Simulation summary

Crystal & Space group & System & Theory & Mean atomic volume [Å³/atom] & expt. \\
\hline
W2MoSi6 & C222, orthorhombic & +1% equibiaxial strain in (010) & PBEsol & 13.5 & - \\
TaVO5 & I4mm & - & PBE & 17.1 & TaVO5 (Pnma): volume 16.19 Å³/atom (diffraction) \\
ZnSiSe3 & Cm, monoclinic & pressure: 1.5 GPa & rVV10 & 23.3 & - \\
Na3Cr2SbO6 & C2/m, monoclinic & - & PBE+U & 12.3 & - \\
CaLa2HfZn4 & R-3m, rhombohedral & uniaxial [0001] strain of +2% & MACE-MPA-0 (machine-learned potential) & 24.0 & - \\
argutite (germania) & - & - & PET-OMAD-S (machine-learned potential) & 9.4 & volume 9.20 Å³/atom (diffraction) \\
LaLuAl2O6 & P-3m1, trigonal & - & r2SCAN & 12.4 & - \\
Sr3ZrTi2O9 & P-3m1, trigonal & +1.5% equibiaxial strain in (11-20) & PET-OMAD-S (machine-learned potential) & 12.7 & - \\